Simulation summary

According to r2SCAN meta-GGA, SrPtSe2 (Immm) has a volume of 24.0 Å³ per atom.
According to r2SCAN+rVV10, the AgSbTe (011) surface (P-1) has a WF of 4.82 eV.
At the r2SCAN meta-GGA level, Ca5Bi6NiO12Cl6 (Amm2) shows a formation energy per atom of -2.04 eV atom⁻¹.
According to r2SCAN meta-GGA, zinc-blende lithium bromide has a relative total energy ΔE of the NaCl-type polymorph of 4 meV/atom.
According to r2SCAN+rVV10, the Zn3In4Te9 (20-1) surface (C2) has a surface energy of 0.44 J m⁻².
According to r2SCAN meta-GGA, Y3Fe4Rh2Ge2Si4 (I4/mmm) has a crystal density of 6.48 g/cm^3, an energy relative to competing phases of 17 meV/atom, an E_coh of 5.29 eV atom⁻¹ and a N(EF) of 0.38 per eV per atom.
At the derived from the RPA on the volume (on r2SCAN's orbitals) level, U4Co3Ni (R3m) shows a RPA mass density of 16.69 g/cm^3.
According to GGA-PBEsol, Ca2NiRh5B2 (P4/mbm) has a volume of 13.3 Å³ per atom.
At the r2SCAN meta-GGA level, Ba3NiTe4 (I-4m2) shows a volume of 37.5 Å³ per atom.
At the r2SCAN meta-GGA level, CrIr2Ag (P4/mmm) shows a net magnetic moment μ of 0.46 Bohr magnetons per atom.
According to r2SCAN with spin-orbit coupling, self-consistent, L10 CoPt (P4/mmm) has a magnetic anisotropy constant K (r²SCAN, self-consistent) of 3.99 MJ/m³ and a self-consistent r2SCAN magnetic anisotropy energy per magnetic atom of 0.665 meV.
At the r2SCAN meta-GGA level, SmScFe2Si2 (P4/nmm) (no spin) shows a crystal density of 5.91 g/cm^3 and a N(EF) of 0.756 per eV per atom.
According to r2SCAN+rVV10, RhMo2Te4 (P-1) has a formation energy per atom of -0.34 eV atom⁻¹.
According to GGA-PBEsol, TiSn3Sb5 (P-43n) has a volume of 26.8 Å³ per atom.
According to r2SCAN meta-GGA, cesium strontium iodide (CsSrI3) (Pnma) has a net magnetic moment μ of 0.00 Bohr magnetons per atom.
According to r2SCAN+U+rVV10, PbMnZrO5 (R32) (remark: the magnetic order is undecided) has a net magnetic moment μ of 0.00 Bohr magnetons per atom.
According to r2SCAN meta-GGA, CoPd5Pb4Se4 (P2/m) has a formation energy per atom of -0.41 eV atom⁻¹.
When In (A6, I4/mmm) is measured, the density is 7.31 g/cm³ (298 K). When In (I4/mmm) is measured, the cohesive energy is 2.52 eV per atom (0 K). According to r2SCAN meta-GGA, In (Cmcm) (no spin) has a crystal density of 7.10 g/cm^3, an E_coh of 2.41 eV atom⁻¹ and a N(EF) of 0.397 per eV per atom.
At the r2SCAN meta-GGA level, SrCdAlF7 (Pnma) shows a crystal density of 4.80 g/cm^3, an energy relative to competing phases of 28 meV/atom and an E_coh of 4.82 eV atom⁻¹.
At the GGA-PBEsol level, FeNi3GaGe3 (Pm) shows a volume of 13.0 Å³ per atom.
At the r2SCAN+rVV10 level, NiSi2S5 (P63/mmc) shows a net magnetic moment μ of 0.00 Bohr magnetons per atom.
At the r2SCAN+rVV10 level, ordered ZnTe0.5S0.5 (Pna21) shows a net magnetic moment μ of 0.00 Bohr magnetons per atom.
According to r2SCAN meta-GGA, the MgScZrN3 (10-1) surface (C2/m) has a surface energy of 1.30 J m⁻².
At the r2SCAN+rVV10 level, BiGa2O5 (P-1) shows a net magnetic moment μ of 0.00 Bohr magnetons per atom.
According to r2SCAN+U+rVV10, Bi2Co2O5 (Iba2) has a crystal density of 7.69 g/cm^3 and an energy relative to competing phases of 35 meV/atom.
According to r2SCAN meta-GGA, EuTa2S6 (P21/c) has a crystal density of 5.65 g/cm^3, an energy relative to competing phases of 5 meV/atom, an E_coh of 5.38 eV atom⁻¹ and a N(EF) of 0.47 per eV per atom.
According to r2SCAN meta-GGA, Cu3MnCr4O12 (Im-3) has a maximum atomic magnetic moment μ_max of 4.51 Bohr magnetons, a μ_0M_s of 0.00 T, an abs((N_↑ − N_↓)/(N_↑ + N_↓)) at EF of 0.00 % and an energy of the lowest non-ferromagnetic order relative to the ferromagnetic state of -60 meV per magnetic atom.
At the r2SCAN meta-GGA level, CaTmMn2C2 (P-4m2) shows a crystal density of 5.74 g/cm^3, an energy relative to competing phases of 90 meV/atom and a N(EF) of 0.29 per eV per atom.
According to r2SCAN+rVV10, Bi2Cu2O5 (Pbcm) has a maximum atomic magnetic moment μ_max of 0.59 Bohr magnetons, a μ_0M_s of 0.00 T and an energy of the lowest non-ferromagnetic order relative to the ferromagnetic state of -64 meV per magnetic atom.
At the r2SCAN meta-GGA level, ScRe3Fe8Be4 (Pm-3m) shows a rigidity modulus of 78 GPa and a Young modulus of 200 GPa.
At the r2SCAN+rVV10 level, the (101) surface of LiSbBr4 (P2/m) shows a surface energy of 0.21 J m⁻².
Experiment gives CuSiO3 (R-3) a volume of 15.50 Å³/atom (diffraction). At the r2SCAN+U+rVV10 level, copper metasilicate (CuSiO3) (Amm2) shows a volume of 12.7 Å³ per atom.